DFT results

Compound	Space group	System	Theory	Remark	Calculated min. direct gap [eV]	experiment
Ta3NbO10	Pmm2	+2% biaxial strain in the (100) plane	PBE0@PBE	-	5.082	-
GeS	Fm-3m	on the lattice of GeSe	DFT (LDA)	doubtful: the gap is so narrow that the bands may be crossed or inverted	0.081	unstrained GeS (Pnma): smallest direct gap = 1.59 eV (single crystal, 295 K, photoreflectance)
MoSe2	-	sheet	PBE+SOC	-	1.475	-
ScSbTe3	-	sheet	hybrid DFT (HSE06)	-	1.333	-